Computed values

HSE06 run on Ti6AlSi (P-6m2, no. 187) finished: average volume per atom = 15.9 Å³ per atom
AM05 run on B2 rhodium aluminide (Pm-3m, no. 221) finished: average volume per atom = 13.1 Å³ per atom
r²SCAN+rVV10 run on Ca2NiN2 (C2/m) finished: average volume per atom = 14.8 Å³ per atom; vs expt.: Ca2NiN2 (I4/mmm): volume = 15.56 Å³/atom (297 K, diffraction)
BLYP run on TiMoRh3Co3 (P-4m2, no. 115) finished: average volume per atom = 13.6 Å³ per atom
LDA run on KSnSeS2 (P1, no. 1) finished: average volume per atom = 26.8 Å³ per atom
MACE-MPA-0 (machine-learned potential) run on CdZr3N4 (I4/mmm, no. 139) finished: average volume per atom = 12.4 Å³ per atom
HISS run on Rh4As4Te3S (Cm, no. 8) finished: average volume per atom = 19.2 Å³ per atom
PBEsol run on Ba2P (Fm-3m, no. 225) finished: average volume per atom = 35.8 Å³ per atom
PET-OMAD-S (machine-learned potential) run on HfPdCuIn (F-43m, no. 216) finished: average volume per atom = 16.6 Å³ per atom
r²SCAN-L run on Al2Ga2SbAs3 (Pmm2, no. 25) finished: average volume per atom = 24.4 Å³ per atom
MACE-MPA-0 (machine-learned potential) run on NdScSi (I4/mmm, no. 139) finished: average volume per atom = 24.3 Å³ per atom
N12 run on ScGa2AlN4 (Pmm2) finished: average volume per atom = 11.6 Å³ per atom
LDA run on AlSiCN (P3m1, no. 156) finished: average volume per atom = 10.3 Å³ per atom
HISS run on Cu2ZnSnS2Te2 (Fmm2), at 4 GPa finished: average volume per atom = 22.7 Å³ per atom
BEEF-vdW run on Ba2SrCa7Mg2 (I4mm, no. 107) finished: average volume per atom = 43.5 Å³ per atom
PBEsol run on LaYSbSe (P2/m, no. 10) finished: average volume per atom = 28.3 Å³ per atom
PET-OMat-S+D3(BJ) (machine-learned potential) run on Pt3HgO6 (Cmmm, no. 65) finished: average volume per atom = 12.1 Å³ per atom
HSE06+D3(BJ) run on C2H3AgClN (P21/m, no. 11), at 1.5 GPa finished: average volume per atom = 12.4 Å³ per atom
SCAN+rVV10 run on Sn3C2Si3 (P3m1) finished: average volume per atom = 18.2 Å³ per atom
r2SCAN run on Sn7Se5Te2 (R-3m, no. 166) finished: average volume per atom = 28.6 Å³ per atom
rev-vdW-DF2 run on SiP (R-3m), +1% biaxial strain in the (0001) plane finished: average volume per atom = 20.8 Å³ per atom; vs expt.: unstrained SiP (Cmc21): volume = 20.64 Å³/atom (293 K, diffraction)
r²SCAN+SOC run on SrPdAuSi2 (I-4m2), -2.4% uniaxial strain along [110] finished: average volume per atom = 18.9 Å³ per atom
HSE06 run on platinum monogermanide (Imm2, no. 44) finished: average volume per atom = 18.9 Å³ per atom; vs expt.: PtGe (Pnma): volume = 16.08 Å³/atom (diffraction)
LDA run on Pt5In (P-62m) finished: average volume per atom = 15.5 Å³ per atom
LDA run on rutile tin dioxide, +2% biaxial strain in the (100) plane finished: average volume per atom = 12.3 Å³ per atom; vs expt.: unstrained SnO2 (P42/mnm): volume = 11.97 Å³/atom (diffraction)
PET-OMat-S (machine-learned potential) run on Y4S4TeSe (C2/m) finished: average volume per atom = 29.1 Å³ per atom
PBEsol run on Y6AgAu3In2 (I4mm, no. 107) finished: average volume per atom = 23.5 Å³ per atom
HSE06 run on Fr2Ag3Cl5 (C2/m, no. 12) finished: average volume per atom = 31.6 Å³ per atom
PBEsol run on Ti2Pd2InGa (P-6m2, no. 187) finished: average volume per atom = 15.9 Å³ per atom
LDA run on MgY3O (Pm-3m, no. 221) finished: average volume per atom = 21.1 Å³ per atom
HSE06 run on strontium oxide (P42/mnm, no. 136) finished: average volume per atom = 22.6 Å³ per atom; vs expt.: SrO (Fm-3m): volume = 17.19 Å³/atom (298 K, diffraction)
optB88-vdW run on D022 VNi3 (I4/mmm) finished: average volume per atom = 11.2 Å³ per atom; vs expt.: volume = 11.31 Å³/atom (diffraction)